Calculated properties

Ti2V2C3N (R-3m)
functional: vdW-DF2
average volume per atom: 9.9 A^3/atom

rock salt MgS (Fm-3m, no. 225)
functional: HSE06@PBE
calculated band gap E_g: 3.86 eV

NpO2 (Fm-3m, no. 225)
functional: PET-OMat-S (machine-learned potential)
average volume per atom: 13.1 A^3/atom
experimental value: volume = 13.37 Å³/atom (diffraction)

ZnMg3CsSbAs2 (Pmm2, no. 25)
functional: TPSS
CBM effective mass: 0.16 m_0

MnB2 (P6/mmm, no. 191)
functional: mTASK
net magnetic moment μ: 0.00 μB per atom
experimental value: saturation moment per atom = 0.0833 μB (AlB2 type, bulk magnetic measurements)

Na6Cs3SbAs2O12 (I222, no. 23), +1.5% shear strain between [010] and [001]
functional: DFT-PBEsol
CBM effective mass: 0.49 m_0

Ga2PSb (P3m1), P3m1 order with 38% unlike pairs
functional: r²SCAN+D3(BJ)
calculated band gap E_g: 0.00 eV

Cu3La3Sb4 (I-43d, no. 220), +0.75% biaxial strain in the (110) plane
functional: TASK
calculated lowest direct band-gap energy E_dir: 0.585 eV

Au2MoO4 (Fd-3m)
functional: DFT-HSE06
average volume per atom: 15.2 A^3/atom

IrRbCs2O6 (Fm-3m, no. 225)
functional: rev-vdW-DF2
average volume per atom: 19.2 A^3/atom

Sc2Ca3O6 (I4/mmm, no. 139)
functional: DFT (LDA)
harmonic average of the effective mass of holes over crystal directions: 1.181 m_0

Cu3Au (I4/mmm, no. 139)
functional: DFT-r2SCAN
length of lattice vector a: 3.742 Å
length of lattice vector c: 7.469 Å
theoretical density: 12.31 g/cm3
mean nearest-neighbour distance: 2.643 Å
shortest Cu–X distance (X in the first shell): 2.643 Å
maximum distance from Cu to its first-shell neighbors: 2.646 Å

TaNa2Br6 (Fm-3m, no. 225)
functional: SevenNet-l3i5 (machine-learned potential)
remark: without LO-TO splitting
highest phonon wavenumber at q = 0 (without LO–TO splitting): 211 1/cm

NbZr2Hf2S10 (P3m1, no. 156), +1% biaxial strain in the (0001) plane
functional: MGGAC
near-Fermi-level density of states (DOS, window half-width ≈ 0.4 eV): 0.183 states/eV per atom

C10H6Br2N4 (P-1)
functional: HSE06+D3
theoretical density: 2.032 g/cm3
mean nearest-neighbour distance: 1.236 Å
length of lattice vector a: 5.086 Å
b-axis length: 9.541 Å
length of lattice vector c: 12.54 Å
mean first-shell distance at the Br site: 1.870 Å

ZnCu2AgSc4 (R-3m, no. 166)
functional: PET-MAD-S 1.6 (machine-learned potential)
ΔE_f: -0.31 eV per atom

C4H12I6O4Ta2 (P-1, no. 2)
functional: r²SCAN+D3(BJ)-ATM
ΔE_f: -0.76 eV per atom

FePd8Cu2 (C2/m)
functional: EAM (force field)
remark: without LO-TO splitting
highest phonon wavenumber at q = 0 (without LO–TO splitting): 215 1/cm

Hg2SiTe4 (Aem2, no. 39)
functional: PET-MAD-S 1.6 (machine-learned potential)
Hill shear modulus: 12.96 GPa
VRH Young's modulus: 33.68 GPa
max. Γ phonon freq. (computed cell): 338.2 1/cm
E − E(I-4 ordering): 57.01 meV/atom
Poisson's ratio (Voigt–Reuss–Hill average): 0.299
longitudinal wave speed c_L in a polycrystal: 2.592 km s⁻¹

Zn4Pd5Ta (P4/mmm, no. 123)
functional: PBEsol+DMFT
calculated band gap E_g: 0.00 eV

Zn4Cu3Mn (P4/mmm, no. 123)
functional: r²SCAN+SOC
net magnetic moment μ: 0.40 μB per atom

Ca2Ni6SnC (R-3m), -1.2% biaxial strain in the (0001) plane
functional: PBEsol+DMFT
maximum long-time d-shell magnetic moment in the paramagnetic phase: 0.059 Bohr magnetons
max. d-shell μ_inst: 0.981 Bohr magnetons
quasiparticle mass renormalization: 1.316

Au7Ni2 (P-31m)
functional: DFT-HSE06
average volume per atom: 16.1 A^3/atom

Mn2TmGe2 (I4/mmm, no. 139)
functional: PBEsol+DMFT
maximum long-time d-shell magnetic moment in the paramagnetic phase: 2.196 Bohr magnetons
max. d-shell μ_inst: 2.775 Bohr magnetons

Y2MgSiO6 (R-3, no. 148)
functional: MACE-MPA-0 (machine-learned potential)
Hill shear modulus: 75.44 GPa
VRH Young's modulus: 193.9 GPa
elastic stiffness c11: 287.8 GPa
elastic stiffness c12: 105.6 GPa
elastic stiffness c13: 61.23 GPa
elastic stiffness c33: 320.4 GPa

Co10WNb (P312, no. 149), at 1.5 GPa
functional: DFT-r2SCAN
change in cell volume: -0.657 %

ZnCu2PdY4 (R-3m, no. 166)
functional: MACE-MPA-0 (machine-learned potential)
lowest zone-centre optic mode frequency (negative when imaginary): 54.04 1/cm

In6Ag3Ni2Co (Pm, no. 6)
functional: DFT-PBEsol
average volume per atom: 17.7 A^3/atom

Al4In2PSb5 (Cm, no. 8), -3.6% biaxial strain in the (001) plane
functional: DFT-HSE06
remark: doubtful: two programs disagree under PBEsol
energy relative to the unstrained structure: 30.61 meV/atom

MnRb3O4 (I-42m, no. 121), at 2 GPa
functional: PET-OMat-S (machine-learned potential)
average volume per atom: 20.5 A^3/atom

Bi3Ba4LiO12 (Im-3m, no. 229), +2% uniaxial strain along [111], other dimensions held
functional: DFT-PBEsol
calculated lowest direct band-gap energy E_dir: 0.372 eV

Al4CuCo2 (R-3m, no. 166)
functional: DFT-r2SCAN
theoretical density: 5.312 g/cm3
mean nearest-neighbour distance: 2.403 Å
length of lattice vector a: 4.048 Å
length of lattice vector c: 19.12 Å
mean distance between the cobalt site and the 11 closest atoms: 2.543 Å